DFT results

formula	symmetry	observed	functional	volume per atom [A^3/atom]
Pb2YSbO6	C2/m	Pb2YSbO6 (C2/c): volume = 14.33 Å³/atom (300 K, diffraction)	DFT (r2SCAN)	14.3
GdHPo	P-6m2	-	DFT (r2SCAN)	21.4
KBaPSe4	Pnma	volume = 30.97 Å³/atom (diffraction)	r²SCAN+rVV10	30.9
Pt4Cu3Ga	P4/mmm	-	DFT (r2SCAN)	13.6